With RPBE, we obtain for ordered Hf0.5Ti0.5N(110) (P4/mmm, #123) (slab thickness = 4.4 Å) a work function Φ of 2.45 eV.

With PET-MAD-S 1.6 (machine-learned potential), we obtain for ZrMoN2 (P-6m2, #187) a ΔEf of -1.07 eV/atom.

Calculations on antifluorite Mg2Ge (Fm-3m) with DFT (LDA) yield a bulk modulus K of 58 GPa. Experiment gives it a bulk modulus of 54.6 GPa (Voigt average from measured stiffnesses).

Calculations on an isolated sheet of ZrPt2Se3Te3 (Cm, #8) (2-layer slab) with r2SCAN+D3(BJ) yield an average nearest-neighbor distance ⟨dNN⟩ of 2.593 Å, a geometric thickness (center to center of the outermost atoms) of 9.537 Å and an average interlayer distance d of 6.159 Å.

With PBEsol+U, we obtain for Ba2MnO3 (C2/c) (remark: not the ground state) a largest on-site spin moment of 4.535 μB.

With DFT-PBEsol, we obtain for chlorine at the selenium position (ClSe) (next to 1 Cd and 3 Cu) in CdCuSe2 (R3m, #160) (12.5% Cl substitution) a length of lattice vector a of 4.051 Å, a c-axis lattice parameter of 20.14 Å, a mean distance between the dopant and its 4 nearest neighbours of 2.583 Å and a change in cell volume per atom of 1.254 %.

With DFT (LDA), we obtain for ZrNiSi2(100) (Pmn21, #31) (slab thickness = 5.8 Å) a near-Fermi-level density of states (DOS, window half-width ≈ 0.2 eV) of 0.624 states/eV per atom.

Calculations on ordered W0.5Mo0.5O2 (Cm, #8) with r2SCAN+D3(BJ) yield a ΔEf of -2.05 eV/atom.

With DFT-PBE, we obtain for EuLuHgCd (I-4m2, #119) (remark: doubtful) a near-Fermi-level density of states (DOS, window half-width ≈ 0.4 eV) of 1.513 states/eV per atom and a degree of spin polarisation around EF of 55.69 %.

With PET-OMat-S (machine-learned potential), we obtain for tr6-calcium disilicide(11-20) (slab thickness = 7.8 Å) a surface energy of 0.87 J m-2.

With DFT-PBEsol, we obtain for ordered Mg0.25Cd0.75O(010) (Amm2, #38) (slab thickness = 8.7 Å) an electron affinity (EA) of 5.39 eV.

With DFT-PBEsol, we obtain for CrFeTe2(10-10) (P-3m1, #164) (slab thickness = 3.5 Å) a degree of spin polarisation around EF of -53.55 % and a largest on-site spin moment of 3.118 μB.

With DFT-PBE, we obtain for Ca6SnPbO2 (Fm-3m, #225) a ΔEf of -1.59 eV/atom.

Calculations on a sheet of Al2SeS (P63mc) (2 layers) with PBE+D3(BJ) yield a cleaving energy of 0.28 J m-2.

With DFT-PBEsol, we obtain for ordered Cs0.5Rb0.5ReN2F2 (C2, #5) (remark: doubtful) a hole eff. mass (directional harmonic avg.) of 0.578 mₑ.

With DFT-PBEsol, we obtain for a neutral lithium monovacancy (VLi) in α-lithia (48 atoms/cell) (remark: doubtful) a total magnetic moment per cell of 0.382 μB and a largest on-site spin moment of 0.034 μB.

With DFT-PBE, we obtain for arsenic at the silicon position (AsSi) (site 1 of 4) in ordered Hf0.5Zr0.25Ti0.25Si (Pm, #6) (on 1 of 16 sublattice sites) a ΔE_sub of 0.42 eV.

With DFT-HSE06, we obtain for a neutral oxygen monovacancy (VO) (site 4 of 8) in ordered Hf0.5Zr0.5SiO4 (Pm, #6) (24 atoms/cell) a calculated energy separation between the highest filled and lowest empty states of 2.748 eV.

With r2SCAN+D3(BJ), we obtain for scandium at the tungsten position (ScW) in ordered W0.5Mo0.5SeTe (P3m1, #156) (on 1 of 4 sublattice sites) a length of lattice vector a of 3.461 Å, a c-axis lattice parameter of 13.55 Å, a mean distance between the dopant and its 6 nearest neighbours of 2.724 Å and a change in cell volume per atom of 2.360 %.

Calculations on B1 zinc(II) oxide(001) (slab thickness = 10.7 Å) with rSCAN yield an E_vac − E_VBM of 5.33 eV. In experiments on ZnO (P63mc), the ionisation energy is 7.82 eV (photoemission threshold).

With DFT (LDA), we obtain for chalcopyrite copper indium selenide(110) (I-42d, #122) (slab thickness = 6.1 Å) an E_vac − E_VBM of 5.42 eV. Experimentally, CuInSe2 (I-42d) has an ionisation energy of 5.65 eV (single crystal, (011) face, photoelectron spectroscopy).

Calculations on rutile vanadium(IV) oxide (P42/mnm, #136) with DFT (LDA) yield a magnetic moment per atom of 0.28 μB/atom.

With DFT-PBE, we obtain for Sn2Si6Ge5C3 (C2, #5) a V/N of 18.7 Å³/atom.

With HSEsol, we obtain for chalcopyrite cadmium germanium diarsenide(110) (slab thickness = 4.2 Å) an electron affinity (EA) of 4.25 eV.